Calculated properties

1. NiPt2Fe (P4/mmm): PBEsol magnetic moment 1.17 μ_B/atom
2. intermetallic V6Mn4CoPd (No. 139): rMS-RPBEl (remark: doubtful) magnetic moment 0.13 μ_B/atom
3. Cu3Au-type PtNi3, (110)-plane biaxial strain: +2%, cell clamped out of plane: LDA magnetic moment 0.52 μ_B/atom; vs lab value: unstrained PtNi3 (Cu3Au type (L1_2), ordered, Pm-3m): saturation moment per atom = 0.38 μB (annealed, ordered; extrapolated to 0 K)
4. intermetallic CoNi2Pt3Cu6 (No. 12): PBEsol magnetic moment 0.20 μ_B/atom
5. potassium rubidium chromium hydride KRbCrH5 (No. 47): r²SCAN+rVV10 (remark: not the ground state) magnetic moment 0.38 μ_B/atom
6. copper indium manganese selenide Cu2InMnSe4 (No. 121): HSE06 magnetic moment 0.50 μ_B/atom
7. LiMnCl6 (C2/m), on the lattice of LiTcCl6: HISS magnetic moment 0.25 μ_B/atom
8. intermetallic EuPd2Pt2Ag (No. 44): PBEsol magnetic moment 1.11 μ_B/atom
9. intermetallic Fe3InAl2 (No. 123): r²SCAN magnetic moment 0.86 μ_B/atom
10. Sr2MnZnO2Se2 (No. 8): WC magnetic moment 0.00 μ_B/atom
11. CuCdHgAs2O8 (No. 1): PBEsol+SOC magnetic moment 0.08 μ_B/atom
12. strontium iron oxide Sr2Fe3O5 (No. 65): PBEsol+SOC magnetic moment 0.99 μ_B/atom
13. rubidium chromium bromide Rb2CrBr4 (No. 139), at the lattice parameters of Rb2CrCl4: PBEsol magnetic moment 0.57 μ_B/atom
14. manganese iron boride Mn3FeB4 (No. 6): BEEF-vdW magnetic moment 0.91 μ_B/atom
15. VMoSe2Te2 (P-6m2): rVV10 magnetic moment 0.16 μ_B/atom
16. Co3InN (Pm-3m): LDA (VWN) magnetic moment 0.44 μ_B/atom
17. magnesium chromium oxide MgCrO2 (No. 123): r²SCAN (remark: not the ground state) magnetic moment 1.00 μ_B/atom
18. CrSiTe3 (R-3), +1.6% uniaxial strain along [1-100]: HSE06+D3(BJ) magnetic moment 0.60 μ_B/atom; vs lab value: unstrained CrSiTe3 (R-3): saturation moment per atom = 0.572 μB (single crystal, 2 K, SQUID magnetometry)
19. Gd2Ni2Si5Ge (No. 38): HSE03 magnetic moment 1.41 μ_B/atom
20. theta-manganese mononitride (No. 139), +1.6% (001) biaxial strain: SCAN magnetic moment 0.00 μ_B/atom
21. Cu2MnZrSe4 (Fmm2): r²SCAN magnetic moment 0.00 μ_B/atom
22. iron distannide (No. 123): HSE06 magnetic moment 0.79 μ_B/atom
23. manganese platinum selenide MnPtSe4 (No. 2): optB88-vdW+U magnetic moment 0.00 μ_B/atom
24. sodium cerium osmium hydride NaCeOsH6 (No. 216), at 8 gigapascals: HSE06 magnetic moment 0.11 μ_B/atom
25. NaLiCoSnO4 (No. 10): SOGGA magnetic moment 0.38 μ_B/atom
26. Hf2VS3Te3 (No. 156): rVV10 magnetic moment 0.14 μ_B/atom
27. Y4VP2Se (No. 10): BEEF-vdW magnetic moment 0.49 μ_B/atom
28. intermetallic TaCo (No. 221): PBEsol (remark: not the ground state) magnetic moment 0.83 μ_B/atom
29. NiC2N2SeS (No. 8): rVV10 magnetic moment 0.29 μ_B/atom
30. L12 Fe3Pt (Pm-3m), +2.4% biaxial strain in the (110) plane, other dimensions held: PBEsol magnetic moment 2.12 μ_B/atom; vs lab value: unstrained Fe0.75Pt0.25 (Pm-3m): saturation moment per atom = 2.15 μB
31. tetracobalt nitride (No. 221), (111)-plane biaxial strain: +3%, cell clamped out of plane: r²SCAN+rVV10 magnetic moment 1.37 μ_B/atom
32. intermetallic WFe3 (No. 221): HSE06 (remark: doubtful: the cell isn't fully relaxed) magnetic moment 2.17 μ_B/atom